Formula	Symmetry	System	Theory	Computed min. direct gap [eV]	observed
Li₄OCl₂	I4/mmm	-	DD-r²SCANH	9.126	-
CuPt-ordered In₀.₅Al₀.₅P	R3m	-	PBEsol0	2.999	In0.5Al0.5P (zincblende random alloy, F-43m): smallest direct gap 2.6 eV (film, low-temperature optical absorption)
Pb2GeSSe2	I4mm	on the lattice of Pb2SnSSe2	rev-vdW-DF2	0.867	-
Al5As3Sb2	R3m	-	r²SCAN+D3(BJ)	1.066	-